Calculations on AgAuCl4 in C2/c with HSE06+D3 yield a cell length a of 12.66 Å, a unit-cell parameter b of 4.214 Å, a unit cell dimension c of 13.13 Å, a D_calc of 4.820 g/cm^3, a mean NN distance of 2.362 Å and an angle between the a and c axes of the conventional cell of 118.5 deg. As measured, it has b = 4.101 Å (on the paper's own axes).
Calculations on Si_Ge in Al6FeGe2 in P31m (substituted fraction x = 1/12) with r²SCAN yield a cell length a of 6.718 Å, a unit cell dimension c of 3.615 Å and a relative change in mean atomic volume of -0.440 %.
With r²SCAN, we obtain for MgV3O4F4 in Pm a cell length a of 4.729 Å, a unit-cell parameter b of 3.011 Å and a unit cell dimension c of 9.650 Å.
With r²SCAN, we obtain for Ge_Si in MgNi2Si2 in I4/mmm (substituted fraction x = 1/10) a cell length a of 3.819 Å, a unit cell dimension c of 9.568 Å, an average bond length at the dopant site (5 nearest neighbors) of 2.344 Å and a relative change in mean atomic volume of 0.890 %.
Calculations on Si substituting for C in V4Au2CN in P-3m1 (1 in 4) with r²SCAN yield a cell length a of 2.986 Å, a unit cell dimension c of 13.15 Å, an average bond length at the dopant site (6 nearest neighbors) of 2.231 Å and a relative change in mean atomic volume of 3.427 %.
Calculations on P_Al in Al2CuO4 in I4_1/amd (substituted fraction x = 1/8) with GGA-PBEsol yield a cell length a of 5.702 Å, a unit cell dimension c of 8.072 Å, an average bond length at the dopant site (6 nearest neighbors) of 1.739 Å and a relative change in mean atomic volume of -0.474 %.
Calculations on Pb_Mg (4-fold site) in hexagonal BMg3N3 (substituted fraction x = 1/18) with r²SCAN yield a cell length a of 3.582 Å, a unit cell dimension c of 15.97 Å, an average bond length at the dopant site (4 nearest neighbors) of 2.511 Å and a relative change in mean atomic volume of 2.874 %.
Calculations on AlGa4In2Sb7 in Imm2 with r²SCAN yield a cell length a of 4.425 Å, a unit-cell parameter b of 31.03 Å and a unit cell dimension c of 6.248 Å.
Calculations on Cu_Au in Au2SnU in R-3m (substituted fraction x = 1/16) with GGA-PBEsol yield a cell length a of 4.896 Å, a unit cell dimension c of 11.95 Å, an average bond length at the dopant site (8 nearest neighbors) of 2.943 Å and a relative change in mean atomic volume of -0.831 %.
With r²SCAN, we obtain for TaCoCuAl in P4mm a cell length a of 2.817 Å and a unit cell dimension c of 6.614 Å.
Calculations on Pb5S3Se3Sn in P3m1 with r²SCAN yield a cell length a of 4.276 Å and a unit cell dimension c of 20.98 Å.
With r²SCAN, we obtain for Ru substituting for V (site 3 of 4) in SrV4O10 in P-1 (1 in 8) a cell length a of 6.139 Å, a unit-cell parameter b of 7.386 Å, a unit cell dimension c of 8.949 Å, an average bond length at the dopant site (5 nearest neighbors) of 1.937 Å and a relative change in mean atomic volume of 1.096 %.
With r²SCAN, we obtain for Ca_Sr in Cu2O3Sr in Pmmn (substituted fraction x = 1/8) a cell length a of 3.920 Å, a unit-cell parameter b of 11.46 Å, a unit cell dimension c of 3.477 Å, an average bond length at the dopant site (8 nearest neighbors) of 2.543 Å and a relative change in mean atomic volume of -1.276 %.
With r2SCAN+D3(BJ), we obtain for Cl_Se (site 1 of 2) in 4H(b)-Se2Ta (substituted fraction x = 1/24) a cell length a of 3.464 Å, a unit cell dimension c of 25.28 Å, an average bond length at the dopant site (3 nearest neighbors) of 2.646 Å and a relative change in mean atomic volume of 0.240 %.
Calculations on SiTa2 in I4/mcm with r²SCAN yield a cell length a of 6.166 Å and a unit cell dimension c of 5.053 Å. In experiments on it, a = 6.157, c = 5.039 Å (Al2Cu type, tetragonal).
With r²SCAN, we obtain for ordered PbS0.625Se0.375 in P-1 a cell length a of 4.278 Å, a unit-cell parameter b of 9.567 Å and a unit cell dimension c of 11.32 Å.
Calculations on Pb_Sn in Pt4Se10Sn in P-3m1 (substituted fraction x = 1/4) with r2SCAN+D3(BJ) yield a cell length a of 3.758 Å, a unit cell dimension c of 26.89 Å, an average bond length at the dopant site (6 nearest neighbors) of 2.793 Å and a relative change in mean atomic volume of -0.506 %.
With r²SCAN, we obtain for Ta_V in CuMgO4V in Cmcm (substituted fraction x = 1/4) a cell length a of 5.750 Å, a unit-cell parameter b of 8.712 Å, a unit cell dimension c of 6.268 Å, an average bond length at the dopant site (4 nearest neighbors) of 1.857 Å and a relative change in mean atomic volume of 2.276 %.
Calculations on Hg_Cd in stannite CdCu2SiTe4 (substituted fraction x = 1/4) with r²SCAN yield a cell length a of 6.152 Å, a unit cell dimension c of 11.84 Å, an average bond length at the dopant site (4 nearest neighbors) of 2.850 Å and a relative change in mean atomic volume of 0.017 %.
With r²SCAN, we obtain for As_In in AgInSe2 in R-3m (substituted fraction x = 1/7) a cell length a of 3.946 Å, a unit cell dimension c of 19.89 Å, an average bond length at the dopant site (6 nearest neighbors) of 2.741 Å and a relative change in mean atomic volume of -0.936 %.
With r²SCAN, we obtain for Zn_Ga in Ag2GaS4Sc in I-4 (substituted fraction x = 1/5) a cell length a of 5.744 Å, a unit cell dimension c of 11.07 Å, an average bond length at the dopant site (4 nearest neighbors) of 2.327 Å and a relative change in mean atomic volume of -0.089 %.
With GGA-PBEsol, we obtain for Ni_Rh (site 1 of 2) in Co7Rh3 in P-6m2 (11.1% Ni doping) a cell length a of 2.556 Å, a unit cell dimension c of 20.28 Å, an average bond length at the dopant site (12 nearest neighbors) of 2.543 Å and a relative change in mean atomic volume of -1.182 %.
Calculations on ScZr2InN in P4/mmm with r²SCAN yield a cell length a of 4.501 Å and a unit cell dimension c of 4.458 Å.
Calculations on P substituting for Se in Zn3SSe2 in I-4m2 (1 in 10) with r²SCAN yield a cell length a of 3.930 Å, a unit cell dimension c of 16.66 Å, an average bond length at the dopant site (4 nearest neighbors) of 2.301 Å and a relative change in mean atomic volume of -0.903 %.